DFT results

DFT (PBEsol) run on CaIr2Zr2 (Fmmm, no. 69) finished: density of states within about 0.4 eV of the Fermi energy = 0.649 states/eV per atom
optB88-vdW run on hexagonal GaTe (P63/mmc) finished: theoretical largest gap near E_F = 0.236 eV, theoretical energy gap between occupied and unoccupied states = 0.236 eV [experiment: GaTe (P63/mmc): smallest direct gap = 1.45 eV (film, optical transmission)]
r2SCAN meta-GGA run on Sc2Mn2CSi2 (I4/mmm) finished: V/N = 15.4 Å3/atom
HSE06 hybrid DFT run on Br2Cl2Cs2Pt (Pmm2, no. 25), neutral bromine vacancy defect, 28-atom supercell finished: average outward movement of the atoms coordinating the defect site = 0.124 Å, largest host-atom relaxation distance = 0.276 Å
DFT (PBEsol) run on IrNbNi4 (F-43m, no. 216), neutral iridium vacancy defect, 24-atom supercell finished: density of states within about 0.4 eV of the Fermi energy = 1.077 states/eV per atom
DFT-LDA run on (100)-oriented Ba4BrSbTe2 surface (I4/mmm, no. 139), 6.9 Å slab finished: theoretical band gap = 0.94 eV
MACE-MPA-0 (machine-learned potential) run on ordered Sc0.5In0.5N (C2/c, no. 15), neutral interstitial lithium, 32 atoms per supercell, pure elements as reference finished: energy of formation = 2.33 eV
SCAN0 run on BeCu2SnS4 (C2) finished: theoretical band gap = 2.62 eV
PET-OMat-S (machine-learned potential) run on Pd8Rh (I4/mmm, no. 139) finished: C44 = 73.36 GPa, highest zone-center phonon frequency of the computed cell = 186.2 cm^-1, polycrystalline Poisson's ratio ν (Hill average) = 0.361, aggregate compressional wave velocity V_P = 4.396 km/s, S-wave velocity of the polycrystalline material = 2.051 km/s, Debye temperature Θ_D from the average sound velocity = 277.7 K
HISS run on Bi2SSeI2, sheet (remark: doubtful) finished: ionization potential = 6.89 eV
DFT (PBEsol) run on Au3Ba2Ga4In (P-4m2, no. 115), neutral barium vacancy defect, 30 atoms per supercell, pure elements as reference finished: energy of formation = 3.43 eV
HSE06 hybrid DFT run on Ag2GeS4Zn (Pmn2_1, no. 31), cadmium substitutional on zinc, 1 of 4 replaced (remark: doubtful: it includes the strain energy of another functional's geometry) finished: substitution energy = 0.30 eV
SCAN+rVV10 run on (100)-oriented FeMoNiRh surface (I-4m2, no. 119), 9.1 Å slab (remark: doubtful) finished: work function = 4.69 eV
r2SCAN+SOC run on Ba3Cu3Si2 (R-3m), neutral Ba vacancy (18-fold site), 32-atom cell finished: density of states within about 0.4 eV of the Fermi energy = 0.326 states/eV per atom
MS2 run on ordered CdSn0.75Ge0.25As2 (C2, no. 5) finished: theoretical band gap = 0.00 eV
r2SCAN meta-GGA run on BiCuSr (P-6m2, no. 187) finished: density of states within about 0.4 eV of the Fermi energy = 0.227 states/eV per atom
TASK run on AcI2O4Sr2Y (Amm2, no. 38) (remark: doubtful) finished: CBM effective mass = 0.98 m_0
r2SCAN meta-GGA run on Al7SiSr2 (P-4m2, no. 115), neutral aluminum vacancy defect (site 4 of 5), 40-atom supercell finished: density of states within about 0.4 eV of the Fermi energy = 0.285 states/eV per atom
HSE06 hybrid DFT run on copper(I) tetracyanoborate (CuBC4N4) (P-43m, no. 215), ruthenium substitutional on copper, 1 of 4 replaced finished: substitution energy = 1.91 eV
vdW-DF2 run on AlMg3Sc4 (P4/mmm, no. 123), neutral aluminum on the magnesium site (14-fold site), 32-atom supercell finished: density of states within about 0.4 eV of the Fermi energy = 0.942 states/eV per atom
DFT (PBEsol) run on Ge7Ti10 (P-31m, no. 162), tantalum substitutional on titanium (site 2 of 3), 1 of 20 replaced finished: substitution energy = 0.45 eV
r2SCAN+D3(BJ) run on Hg2O4Te (P2/c, no. 13) finished: ρ = 7.498 g/cm^3, average distance from each atom to its closest neighbor = 1.961 Å, length of lattice vector a = 6.538 Å, b-axis lattice constant = 4.941 Å, c-axis lattice parameter = 8.128 Å, β (conventional cell) = 90.36 degrees
HSE12s run on IrCo4Al5 (P4/mmm), (110) surface, 8.1 Å film (remark: doubtful) finished: density of states within about 0.2 eV of the Fermi energy = 0.293 states/eV per atom
r2SCAN meta-GGA run on Ca3Zn2Ga (P4/mmm), (110) surface, 5.1 Å film finished: γ_surf = 0.69 J/m2
DFT (PBEsol) run on (110)-oriented Mo2NiRh surface (Pmmm, no. 47), 11.0 Å slab finished: work function = 5.06 eV
r2SCAN+SOC run on copper germanium selenide (Cu2GeSe3) (P31m, no. 157), neutral germanium vacancy defect, 36-atom supercell finished: density of states within about 0.4 eV of the Fermi energy = 0.416 states/eV per atom
DFT (PBEsol) run on Pb2Ru (I4/mcm, no. 140) finished: formation energy = 0.25 eV atom⁻¹
r2SCAN+rVV10 run on (11-20)-oriented AsSn2Te surface (R3m, no. 160), 4.1 Å slab finished: density of states within about 0.2 eV of the Fermi energy = 0.286 states/eV per atom
DFT (PBEsol) run on Cu4DyIn (F-43m, no. 216), lutetium substitutional on dysprosium, 1 of 4 replaced finished: density of states within about 0.4 eV of the Fermi energy = 0.925 states/eV per atom, spin polarisation near the Fermi level = -74.62 %, total spin magnetic moment of the cell = 14.75 Bohr magnetons, largest on-site spin moment = 4.743 Bohr magnetons
optB88-vdW run on CuInPd4 (C2/m, no. 12), zinc substitutional on palladium (next to 2 Cu, 3 In and 7 Pd), 1 of 24 replaced finished: density of states within about 0.4 eV of the Fermi energy = 0.440 states/eV per atom
SevenNet-0+D3(BJ) (machine-learned potential) run on (001)-oriented perovskite lanthanum yttrium oxide surface, 11.7 Å slab finished: γ_surf = 1.28 J/m2
r2SCAN meta-GGA run on Ir15SbSi20 (Cm) finished: length of lattice vector a = 11.76 Å, b-axis lattice constant = 7.451 Å, c-axis lattice parameter = 12.74 Å